Simulation summary

| Formula | Space group | System | measured | Functional | Remark | Result |
|---|---|---|---|---|---|---|
| gaseous Al(CH2Ph)Cl2 | - | - | - | PBE0-D3(BJ) | - | r(Al-C) between the central atom and the ligand 1.941 angstrom; r(Al-Cl) between the central atom and the ligand 2.088 angstrom; intrinsic atomic orbital charge on the central Al 1.07 e; Bader charge of the central Al atom 2.35 e |
| TiSi₂ | #70 | with a the shortest axis and c the longest | a = 4.8, b = 8.27, c = 8.55 Å (quoted from Rosenkranz and Frommeyer, on the paper's own axes) | r2SCAN | - | a-axis length 4.783 angstrom; b-axis lattice constant 8.236 angstrom; c lattice constant 8.526 angstrom |
| a-In–Ga–Zn–O with cation ratio In:Ga:Zn = 3:1:2 | - | O atom (bonded to 3 In and 1 Zn; 2.90 Å from the defect) at interstitial H (charge -1; as a hydroxyl; nearest metals Zn at 2.3 Å, Zn at 2.5 Å, In at 2.8 Å, In at 2.8 Å and Zn at 2.9 Å) | - | r2SCAN | not checked against measurements; a learned potential made the glass; it may ionize in a larger cell; metals trap two of the electrons, and in HSE06 such forms are almost never as stable as charge +1; without the cell's charged background, about 0.2 eV higher per unit of positive charge; with the core hole its sign may differ | initial-state oxygen 1s core-electron binding energy minus its mean value in the film without defects -0.20 eV; O 1s binding energy shift in the initial-state approximation, relative to the same atom without the defect -0.02 eV |
| bare monoclinic HfO2(-111) | - | ligand transfer O* + TiF4 → O-TiF3* + F*, which hands F to a top Hf atom (originally bonded to 6 O), 1.31 nm² cell | - | r²SCAN+rVV10 | not checked against measurements; a higher saddle may lie on the way; the barrier may be largely the molecule's release from another site | activation energy from the adsorbed state 0.35 eV; energy of the TS referenced to the separated reactants -2.76 eV; reverse activation energy 0.12 eV; effective barrier, defined as the largest rise from any state to a later state 0.35 eV |
| F interstitial in an amorphous Ga-Zn mixed oxide (Ga:Zn = 1:5 by moles of metal) | - | mean over 5 sites with 3 Zn around the defect's anion, Fermi level at the conduction band minimum, against ½F2 | - | HSE06 | a learned potential made the glass; not checked against measurements | formation energy in charge state -1 -3.49 eV |
| CH₃CH₂CH₂CH* on Ni(111) | - | - | - | rev-vdW-DF2 | - | total net Bader charge summed over the adsorbate atoms -0.31 e; adsorption-induced work function change at a coverage of one adsorbate per 0.85 nm² -0.68 eV; harmonic ν_max of the adsorbate 3005 cm-1 |
| a-InGaZnO₄ at a low density of 4.75 g/cm³ | - | O atom (neighbours Ga at 1.81 Å (which has 4 O), In at 2.04 Å (4 O), Zn at 2.40 Å (5 O); 3.43 Å from the defect) at an O vacancy (charge 0; the missing O was bonded to 1 In and 2 Zn; nearest metals In at 2.0 Å, Zn at 2.2 Å, Zn at 2.6 Å, Ga at 3.1 Å and Ga at 3.3 Å) | - | HSE06 on r²SCAN geometries | such values missed their lab check; a learned potential made the glass; includes a lasting rearrangement of the glass | oxygen-17 quadrupolar coupling C_Q 4.98 MHz; η (EFG) 0.89 |
| c-BN | - | Cuᵢ, charge -1, no free-carrier scattering, 1e20 defects/cm³ | - | PBEsol (partly with r²SCAN force constants) + T-matrix and Boltzmann transport | the same calculation in r2SCAN missed its lab check on dopants that give free carriers; the defect's scattering is probably a little low; from a small supercell, whose images affect the defect strongly | lattice thermal conductivity at 300 K with a boundary scattering length of 20 nm 50.4 W/(m K); lattice thermal conductivity at 300 K with a boundary scattering length of 100 nm 104 W/(m K); lattice thermal conductivity at 300 K with a boundary scattering length of 1000 nm 156 W/(m K) |
| wurtzite GaN with Fe on 8.33% of the cation sites | - | stress-free, one quasi-random Ga44Fe4N48 cell | - | PBEsol | not checked against measurements; the gap is narrow, which makes responses unsure | clamped static relative permittivity perpendicular to the c axis 10.90; ε33^S (static) 12.11 |
| the reaction RhCl3* + H* → RhCl2* + HCl* on Al/Rh-terminated RhAl(110) | - | - | - | harmonic transition-state theory on RPBE//rev-vdW-DF2 | only an estimate, as no saddle converged | log10 of the forward rate constant in s⁻¹ at 200 °C, per site at unit coverages 8.9; log10 of the forward rate constant in s⁻¹ at 300 °C, per site at unit coverages 9.7; log10 of the forward rate constant in s⁻¹ at 400 °C, per site at unit coverages 10.2; log10 of the reverse reaction rate per site in s⁻¹ at unit coverages and 300 °C 10.2 |
| Ruddlesden-Popper Ba3Zr2O7 | - | (001) film at +2% biaxial strain, space group Cmcm, the ideal Ruddlesden-Popper cell's axes a ≤ b | - | LDA | not checked against measurements; its symmetry isn't settled | cell length a 4.232 angstrom; b lattice parameter 4.232 angstrom; c lattice parameter 21.173 angstrom; cell volume per formula unit 189.62 Å^3; average cation–anion–cation bond angle between linked octahedra 173.2 ° |
| amorphous In-Ga-Zn oxide (In:Ga:Zn = 1:3:6) | - | O atom (bonded to 1 In, 1 Ga and 1 Zn; 2.58 Å from the defect) at an O vacancy (charge 0; the missing O was bonded to 2 Ga and 1 Zn; nearest metals Ga at 1.3 Å, Ga at 1.3 Å, Zn at 3.0 Å, Zn at 3.0 Å and Zn at 3.5 Å) | - | HSE06 on r²SCAN geometries | such values missed their lab check; a learned potential made the glass; includes a lasting rearrangement of the glass | oxygen-17 quadrupolar coupling C_Q 4.67 MHz |
| W | Im-3m | step along [1-10] on the (110) surface, unreconstructed, one layer high, from the vicinal (9 9 -2) surface with terraces 14.2 Å wide | - | RPBE on rescaled PBEsol geometries | such dipoles came out smaller than the few measured ones | step dipole moment per repeat unit (positive when it reduces the work function) 0.351 D |
| gas-phase dissociative ionization e⁻ + Ti(C5Me5)(OMe)3 → Ti(OMe)3 + C5Me5⁺ + 2 e⁻ | - | - | - | B2GP-PLYP-D3(BJ)//ωB97X-D3(BJ) | not checked against measurements | reaction threshold energy from thermochemistry at 0 K 10.00 eV |
| bare W(110) versus amorphous Si3N4 with 4.3 F and 4.3 NH per nm² | - | initial uptake of tetrakis(dimethylamido)hafnium after the inhibitor (dimethylamino)trimethylsilane (100 Pa; a layer with a one-molecule gap in each cell wherever it stays), precursor at 10 Pa | - | transition-state theory on optB88-vdW//r²SCAN+rVV10 (no better than guessing on published processes) | r2SCAN+rVV10 missed its lab check on sticking probabilities; first steps on ideal surfaces, not a film's selectivity; one patch of a glass that a learned potential made; the limits are for a further step that takes 1 s or no time; the slab has a lower form; this approach missed its lab check on selectivity; uptake on W(110) may be too high | lower limit of log10 of the uptake rate on W(110) over that on fluorinated Si3N4 (250 °C) 0.1; lower limit of log10 of the uptake rate on W(110) over that on fluorinated Si3N4 (350 °C) 1.1; upper limit of log10 of the uptake rate on W(110) over that on fluorinated Si3N4 (250 °C) 1.9; upper limit of log10 of the uptake rate on W(110) over that on fluorinated Si3N4 (350 °C) 3.2 |
| gaseous SiH3(CF3) | - | name: (trifluoromethyl)silane | - | r²SCAN-D4//ωB97X-D3(BJ) | this method's mean absolute error is over its lab check's limit; the ion is at best metastable | adiabatic electron affinity EA_ad -0.28 eV |
| a-Si₃N₄ with 4.3 NH₂/nm² and 4.3 NH/nm² | - | reaction [C5H7O2]* + TiCl4 → Cl* + [C5H7O2]TiCl3 at a full inhibitor layer of acetylacetone (enol) (bound by Hacac + NH2* → C5H7O2* + NH3; 3.4 per nm²), 1.16 nm² cell, gas at 10 Pa | - | transition-state theory on r²SCAN+rVV10 | not checked against measurements; its edge-sharing tetrahedra may be unusually reactive; one patch of a glass that a learned potential made; the slab has a lower form; with estimated vibrations | Ea,des of the gaseous product at 250 °C (Arrhenius) 0.85 eV; log10 of the pre-exponential factor for product desorption in s⁻¹ at 250 °C 19.3; log10 k in s⁻¹ for the product desorption step at 250 °C 11.1 |
| monolayer H-MoTe2 on a polar monolayer of CuInP2S6 | - | √3×√3 on 1×1 cells, rotated by 30°, the polar layer strained to fit, the polar layer's dipole towards H-MoTe2, which lies on its side with the Cu | - | rev-vdW-DF2 with spin-orbit coupling | not checked against measurements | valence band maximum relative to the vacuum above (at Γ in the supercell's folded zone) -4.963 eV; proportion of the valence-band-edge state localised in layer 1 from the bottom 0.00 %; proportion of the valence-band-edge state localised in layer 2 from the bottom 100 %; vacuum-aligned CBM (top-surface vacuum, supercell Γ) -4.134 eV; share of the CBM partial charge density in layer 1 from the bottom 90 %; share of the CBM partial charge density in layer 2 from the bottom 10 % |
| gas-phase DEA reaction e⁻ + PdO → Pd + O⁻ | - | - | - | CCSD(T)//ωB97X-D3(BJ) | not checked against measurements | reaction threshold energy from thermochemistry at 0 K 0.92 eV |
| an extra Ru atom in amorphous TiO2 | - | mean over cells' lowest sites | - | DD-PBE0 on r²SCAN geometries | not checked against measurements; a learned potential made the glass; a charge between them is left out, as it didn't stay on the guest | (2+/0) defect level above the top of the valence band 3.37 eV |
| the Σ43 (761)[-111] symmetric tilt grain boundary in diamond-cubic Si | - | - | - | r2SCAN | not checked against measurements; may depend on the cell's size | work of separation from the relaxed surface energies of the pristine crystal 2.83 J/m2 |
| gas-phase ion-pair formation e⁻ + AlH2(NHtBu) → AlH2⁻ + NHtBu⁺ (rearranged) + e⁻ | - | - | - | PBE0-D3(BJ)//ωB97X-D3(BJ) | not checked against measurements | reaction threshold energy from thermochemistry at 0 K 8.10 eV |
| MoBr₄* + SiI₃* → MoBr₃* + SiBrI₃* step on the (112) surface of tetragonal MoSi₂ with Si termination | - | - | - | r²SCAN+rVV10//rev-vdW-DF2 | the same calculation in rev-vdW-DF2 missed its lab check; close to its periodic image, so may depend on the cell's size; the path may rise further; only an estimate, as no saddle converged | E_act vs. separately adsorbed reactants 1.77 eV |
| gas-phase ion-pair formation e⁻ + IrCp(PF3) → IrCp⁺ + PF3⁻ + e⁻ | - | - | - | ωB97M-V//ωB97X-D3(BJ) | not checked against measurements; a ground state's spin is unsure | reaction threshold energy from thermochemistry at 0 K 9.51 eV |
| 3C polytype of SiC (F-43m) with aluminum substituting for 3.7% of the silicon at a dopant density of 1.8×10²¹ cm⁻³ | - | periodic array of neutral dopants, at the undoped r2SCAN lattice, no spin-orbit coupling | - | TASK on r²SCAN geometries | not checked against measurements | EV − EF 0.176 eV; conduction band edge energy measured from the Fermi level 2.124 eV |
| SrPtSb | #187 | r2SCAN structure | - | PBEsol + Boltzmann transport with a constant mean free path | the same calculation in r2SCAN missed its lab check; without dispersion, so weakly bound layers or chains may lie too far apart; so anisotropic that a polycrystal's value can lie far from the mean | normal Hall coefficient at 295 K (low field along a, negative for n-type conduction) 3.35 ×10⁻¹⁰ m³/C; ordinary part of the weak-field Hall coefficient at 295 K for H//c (RH < 0 if electron-like) 4.48 ×10⁻¹⁰ m³/C; orientationally averaged weak-field ordinary Hall coefficient at 295 K 3.73 ×10⁻¹⁰ m³/C |
| adsorbate-free Co(0001) surface | - | ordered monolayer of the thiol C2H6S (R-SH → RS* + ½ H2, R = ethyl), 5.44 molecules per nm², 2 per cell | - | BEEF-vdW on rev-vdW-DF2 geometries | this kind of calculation missed its lab check; such changes were mostly too negative | work function shift ΔΦ on coating -1.57 eV |
| bilayer of α-In2Se3-type In2S3 (fourfold side down) on α-In2Se3-type In2S3 (fourfold side up) in AcBbA CbBaC stacking | - | sites lettered from the bottom, anions in capitals | - | optB86b-vdW | not checked against measurements; a layer's own planes slip at some shifts, so it may keep its form only by symmetry; sensitive to the choice of valence shells | energy relative to AcBbA BaAcB stacking -2.43 meV per unit cell; vertical separation between the closest atomic planes of neighboring layers 2.917 angstrom |
| N at the Rh(111)/TiN(001) coincidence interface | - | one solute atom per 1.00 nm², matched at 16:11 surface cells, rotated by 4.3°, TiN strained by 2.4% and -0.8% | - | PBEsol | the same calculation in r2SCAN missed its lab check; an idealized interface, with no sites tried inside the TiN | change in ideal work of separation per segregant atom, Rice-Wang thermodynamic model, segregant on the TiN fracture surface (negative if embrittling) 0.17 eV |
| GaSe-type AlTe monolayer on a polar α-In₂Se₃ monolayer | - | 1×1 on 1×1 cells, the polar layer strained to fit, the polar layer's dipole away from GaSe-type AlTe, which lies on its sixfold side | - | rev-vdW-DF2 | not checked against measurements | interlayer cohesive energy 18.36 meV/Å^2; vertical separation between the closest atomic planes of neighboring layers 3.080 angstrom; electrostatic potential step ΔV (upper minus lower vacuum) -0.701 V |
| CaF₂ | #225 | B_F | - | r²SCAN with HSE06 band edges | the host's gap may be too narrow | (-/2-) defect level above the top of the valence band 8.90 eV; (-/2-) defect level below the bottom of the conduction band 0.54 eV |
| O interstitial near the o-HfO₂(100)/a-SiO₂ interface | - | 6.2 Å into the amorphous SiO2 from interface 2, bonded to 2 Si at charge 0, bonded to 2 Si at charge -2, Fermi level at the VBM of orthorhombic HfO2, against O2 molecules | - | r2SCAN | one site in one model; the defect moves or rebonds away from this site; its depth differs with its charge; not checked against measurements | defect formation energy in charge state -1 3.99 eV |